First-principles data

compound; space group; case; experimental value; theory; remark; mean atomic volume [Å³/atom]
rubidium hexafluorobromate; R-3m; -; -; r2SCAN meta-GGA; -; 16.2
glaserite-type K1.5Na0.5MoO4; P-3m1; -; K1.5Na0.5MoO4 (C2/c): volume = 17.14 Å³/atom (290 K, diffraction); DFT (PBEsol); -; 17.0
Na3Ba2CaP2As; Amm2; -; -; AM05; -; 26.8
Ti2MoAl2; C2/m; -; -; MS0; -; 16.0
YZn2AlSi; Imm2; -; -; HSE06 hybrid DFT; -; 17.8
AlIn3Te4; I422; -; -; DFT-LDA; -; 29.0
Mg2Co3Ga; R-3m; biaxially strained by -2% in the (0001) plane; -; HSE06 hybrid DFT; doubtful; 14.6
SbSO; I4/mmm; -2% uniaxial strain along [110]; -; DFT (PBEsol); -; 16.9
MgCdBe4Te6; P3m1; -; -; DFT (PBEsol); -; 25.6
YInCu2O4; R-3m; (1+1) SL; -; DFT (PBEsol); -; 14.3
Rh3PtAl4; Pmmm; pressurized to 6 GPa; -; BEEF-vdW; -; 13.5
MgGe2S2Se; Immm; -; -; SevenNet-l3i5 (machine-learned potential); -; 20.6
TlGa3Al2P6; P3m1; -; -; DFT (PBEsol); -; 21.3
MoPAs; Cmc2_1; biaxially strained by -1.5% in the (001) plane; -; DFT (PBEsol); -; 15.2
Sn4CdSeTe4; R3m; -; -; DFT (PBEsol); -; 29.2
TaV; P4/mmm; (3+3) SL; -; DFT (PBEsol); -; 15.4
CsLi2Bi; Pmmn; -; -; HSE06 hybrid DFT; -; 33.5
PdInO2; R-3m; -; -; SevenNet-0 (machine-learned potential); -; 15.0
HfTiMo2Si4; Pm; -; -; r2SCAN meta-GGA; -; 14.9
BaPdGa3; I4mm; -; -; MACE-MPA-0 (machine-learned potential); -; 22.7
triiron silicide; Fm-3m; uniaxial [110] strain of -3.6%; unstrained Fe3Si (Fm-3m): volume = 11.34 Å³/atom (diffraction); rMS-RPBEl; -; 10.7
Ag2ZnSiS2Te2; Fmm2; -; -; r2SCAN+SOC; -; 25.2
Nb4TaMo; P-3m1; -; -; r2SCAN+SOC; -; 17.5
NaAgLi2ZrO4; Cm; -; -; r2SCAN meta-GGA; -; 12.2